BaY2S3 (P-3m1) by PBEsol -> N(E) within ~0.4 eV of EF 0.381 states/eV per atom
(100) Co4Ni3 surface (Immm), 3.6-Å-thick slab by r²SCAN -> surface energy 2.6 J/m2
IrNi5 (P-62m), (10-10) surface, 7.5 Å film by HSE06 -> N(E) within ~0.2 eV of EF 0.216 states/eV per atom, spin polarisation in the vicinity of the Fermi level -12.83 %, largest atomic spin magnetic moment 1.265 Bohr magnetons
(100) RbKBi2O4 surface (C2), 16.3-Å-thick slab by LDA -> VBM depth below vacuum 5.3 eV
VWGe4 (P4/mmm), (110) surface, 6.9 Å film by HSE06 -> magnetic moment per atom 0.5 Bohr magnetons per atom
Hf8B5C3 (I4/mmm) by HSE06 (remark: doubtful: it includes the strain energy of another functional's geometry) -> enthalpy of mixing ΔH_mix from the Fm-3m end members HfC and HfB 28.56 meV atom⁻¹
(010) Hf2CoSn surface (P21/m), 7.2-Å-thick slab by PBEsol -> N(E) within ~0.2 eV of EF 0.760 states/eV per atom
Fe5Co3NiPd (Cm) by r²SCAN -> average volume per atom 12 Å³/atom
W2Ag2CuAl3 (P4mm), neutral Cu-on-Ag antisite, 32-atom cell by r2SCAN+SOC -> N(E) within ~0.4 eV of EF 0.544 states/eV per atom
Mo2CoNi (P4/mmm), neutral Mo-site vacancy, 32 atoms per supercell, pure elements as reference by r2SCAN+rVV10 (remark: doubtful: it includes the strain energy of another functional's geometry) -> E_f 2.7 eV
BaFeP (P4/nmm), neutral P-site vacancy, 24-site supercell by TM -> N(E) within ~0.4 eV of EF 0.777 states/eV per atom, spin polarisation in the vicinity of the Fermi level -9.89 %, net spin magnetic moment per cell 5.131 Bohr magnetons, largest atomic spin magnetic moment 1.699 Bohr magnetons
Tl2ReCl2Br4 (C2/m), (110) surface, 23.0 Å film by PBEsol (remark: not the ground state) -> magnetic moment per atom 0.3 Bohr magnetons per atom
(110) Ta5Ru surface (C2/m), 9.2-Å-thick slab by MACE-MPA-0 (machine-learned potential) -> surface energy 2.8 J/m2
BaCuCrTeS2 (P21/m) by r²SCAN -> magnetic moment per atom 0.5 Bohr magnetons per atom
Ac2O2BrCl (P4mm) by PBEsol -> average volume per atom 22 Å³/atom
Mg3CrPt12 (P4/mmm), Ca atom occupying a Mg lattice site (site 1 of 2), 1 out of 6 by PBEsol -> substitution energy E_sub 0.2 eV
TaFeRhZn (F-43m) by PBEsol -> single-crystal elastic constant C44 125.5 GPa, isotropic Poisson ratio (VRH) 0.312, longitudinal acoustic velocity (polycrystalline average) 5.492 km s⁻¹, aggregate shear-wave velocity VS 2.871 km s⁻¹, Debye temperature (elastic) 402.3 K
(100) K2SnBr4 surface (C2/m), 12.4-Å-thick slab by HSE06 -> VBM depth below vacuum 6.8 eV
CaRuFeSi2 (I-4m2), Cu substituting for Fe, 1 in 5 by HSE06 (remark: doubtful: the average over energy may be far from the value at the Fermi level itself, and can even change the other way) -> N(E) within ~0.4 eV of EF 0.410 states/eV per atom
Ti2GaN (P63/mmc), Al substituting for Ga, 1 in 8 by LDA (remark: doubtful: it includes the strain energy of another functional's geometry) -> substitution energy E_sub 0.2 eV
CaCu2O4 (Pmna), Hg substituting for Cu, 1 in 8 by r2SCAN+D4 (remark: doubtful: it includes the strain energy of another functional's geometry) -> substitution energy E_sub 2.1 eV
EuZnAl3 (F222) by PET-OMat-S (machine-learned potential) -> Voigt–Reuss–Hill shear modulus 35.23 GPa, polycrystalline Young's modulus (Hill) 88.07 GPa, isotropic Poisson ratio (VRH) 0.250, longitudinal acoustic velocity (polycrystalline average) 4.705 km s⁻¹, aggregate shear-wave velocity VS 2.717 km s⁻¹, Debye temperature (elastic) 326.8 K
NiCo2Ge2 (Pmma), Au atom occupying a Co lattice site (10-fold site), 1 out of 12 by WC (remark: doubtful: it includes the strain energy of another functional's geometry) -> substitution energy E_sub 1.6 eV
rhombohedral sodium niobium oxide (R3c) by r²SCAN -> ΔEf -2.7 eV per atom; vs experimental value: NaNbO3 (Pbcm): formation enthalpy -1315.9 kJ/mol (298 K)
Ba4AlIn3Sn4H4 (P3m1) by HSE06 -> calculated E_gap 0.9 eV
(010) PdNiSn4 surface (P21/c), 13.9-Å-thick slab by PBEsol -> surface energy 0.8 J/m2
Bi2Sb2S3Te3 (P2/m), atomically thin sheet, 3 ML by HISS -> electron affinity 4.9 eV
Sc2ZrNiAu2Al3 (Amm2), (010) surface, 6.2 Å film by HSE06 -> N(E) within ~0.2 eV of EF 0.672 states/eV per atom
sillimanite (Al2SiO5), Li atom occupying an Al lattice site (4-fold site), 1 out of 8 by r²SCAN -> calculated largest Eg near the Fermi energy 4.977 eV, calculated energy separation between the highest filled and lowest empty states 0.384 eV; vs experimental value: undoped Al2SiO5 (Pnma): band gap 9.1 eV (single crystal, XPS valence edge plus core-level electron energy loss onset)
CrTi2ZrN4 (P4/mmm), neutral Ti-on-Zr antisite defect, 32-site supercell by r²SCAN (remark: doubtful) -> net spin magnetic moment per cell 10.72 Bohr magnetons
(001) IrAsTe surface (P21/c), 9.3-Å-thick slab by HSE06 -> electron affinity 4.4 eV
(11-20) Y4N3 surface (R-3m), 8.6-Å-thick slab by PBEsol -> vacuum work function 2.8 eV